Crystal & Space group & Case & Functional & Remark & Calculated Eg [eV] & measured \\
\hline
Hf2Si2SeS & P4mm & - & r2SCAN+SOC & - & 0.00 & - \\
Cu2NiSiO4 & P2/m & - & GW (G₀W₀@HSE06) & - & 3.40 & - \\
CuBS2 & I-42d & +0.5% uniaxial strain along [110] & HISS & - & 3.21 & CuBS2 (I-42d): optical gap = 3.61 eV (at an unstated temperature, by diffuse reflectance, on a powder) \\
LiRuF6 & P312 & -1.2% biaxial strain in the (0001) plane & DD-RSH-CAM & - & 7.62 & - \\
rock-salt calcium oxide & - & +0.8% uniaxial strain along [110] & DFT (LDA) & - & 3.43 & unstrained CaO (Fm-3m): band gap = 7.0 eV \\
ZnBiInS4 & Imma & - & hybrid DFT (HSE06) & - & 1.26 & - \\
PbSO & P21212 & - & HISS & - & 0.00 & - \\
bismuth dioxide (BiO2) & C2/c & -0.8% uniaxial strain along [100] & hybrid DFT (HSE06) & doubtful: this method may have relaxed the cell to another structure than the given one & 2.56 & unstrained BiO2 (C2/c): band gap = 2.0 eV (powder) \\
ErOF & R-3m & - & r2SCAN0 & - & 7.90 & - \\
PbCd4Se5 & I-4 & - & HSEsol & - & 2.03 & - \\
CsYHgBr6 & P312 & at 1 GPa & hybrid DFT (HSE06) & - & 3.15 & - \\
KLiCdS2 & P2/c & - & hybrid DFT (HSE06) & - & 3.02 & - \\